DFT results

fluorite-type PtAl2 in Fm-3m, Zn(Pt) center, 1 in every 8 substituted by HSE12s -> density of states within about 0.4 eV of the Fermi level 0.327 states/eV per atom
RuAl6 in Cmcm, Hg(Al) center (site 3 of 3), 1 in every 24 substituted by OFR2 (remark: doubtful: it includes the strain energy of another functional's geometry) -> substitution energy 0.91 eV
Y3Cu3Al2In in Amm2 by GGA-PBEsol -> formation energy -0.48 eV/atom
Zn5IrPd10 in Immm by PET-MAD-S 1.6 (machine-learned potential) -> elastic Debye temperature 276.8 K
WRu2Pt in P4/mmm, neutral Ru(Pt) center, 32-atom host supercell, chemical potentials taken from the elemental phases by r²SCAN -> formation energy 0.52 eV
CuCN2 in Cmcm by r²SCAN -> lattice constant a 2.959 Å, lattice constant b 6.264 Å, lattice constant c 9.403 Å, density 3.947 g/cm³, mean distance to the nearest neighbour 1.421 Å, shortest distance between two atoms 1.230 Å; vs experiment: a = 2.992, b = 6.178, c = 9.4 Å (diffraction, on the paper's own axes)
Co3Ag2Cu3 in P3m1, Pt substituting for Cu (site 2 of 3), 16.7% Pt by GGA-PBEsol -> density of states within about 0.4 eV of the Fermi level 0.730 states/eV per atom, spin polarisation near the Fermi level -54.88 %, net spin moment of the cell 10.44 μB, largest spin moment on one atom 1.774 μB
LaScC in Pmmn, neutral Sc interstitial, 36-atom cell by r²SCAN+SOC -> density of states within about 0.4 eV of the Fermi level 0.743 states/eV per atom